First-principles data

According to rVV10, carbon dioxide (space group Pbcn) (P = 4 GPa) (remark: without LO-TO splitting) has a top zone-centre optical mode of 2327 cm-1. As measured, CO2 (alpha-CO2 (cubic), Pa-3) has a highest zone-centre phonon of 2344 cm⁻¹ (film, 65 K, infrared transmission spectroscopy).
At the LDA level, KNa5As2 (space group Immm) (remark: without LO-TO splitting) shows a top zone-centre optical mode of 254 cm-1.
At the PET-OMat-S (machine-learned potential) level, YRu2GaC (space group Cmcm) (remark: without LO-TO splitting) shows a top zone-centre optical mode of 882 cm-1.
According to PET-OMat-S (machine-learned potential), SrCaTeO5 (space group P1) (remark: without LO-TO splitting) has a top zone-centre optical mode of 701 cm-1.
At the EAM (force field) level, CuPdTi2 (space group Pm) (remark: without LO-TO splitting) shows a top zone-centre optical mode of 272 cm-1.
At the rev-vdW-DF2 level, TaZrSTe3 (space group P3m1) (remark: without LO-TO splitting) shows a top zone-centre optical mode of 288 cm-1.
At the rVV10 level, OsO2F4 (space group P6_1) (ε_biax = +0.5% in the (0001) plane) (remark: without LO-TO splitting) shows a top zone-centre optical mode of 958 cm-1.
At the HSE06+D3(BJ) level, C13H12N2O2 (space group P-1) (P = 1 GPa) (remark: doubtful: the cell isn't fully relaxed; without LO-TO splitting) shows a top zone-centre optical mode of 3257 cm-1.
At the MACE-MPA-0 (machine-learned potential) level, Ag4In3 (space group I4/mmm) (remark: without LO-TO splitting) shows a top zone-centre optical mode of 135 cm-1.
According to PET-OMat-S (machine-learned potential), Ca2GeSb2 (space group Cmc2_1) (remark: without LO-TO splitting) has a top zone-centre optical mode of 199 cm-1.
According to BEEF-vdW, C18H10Cl2N2O4 (space group P2_1/c) (P = 2 GPa) (remark: without LO-TO splitting) has a top zone-centre optical mode of 3233 cm-1.
At the MACE-MPA-0 (machine-learned potential) level, CaMnCl5 (space group C2/c) (remark: without LO-TO splitting) shows a top zone-centre optical mode of 319 cm-1.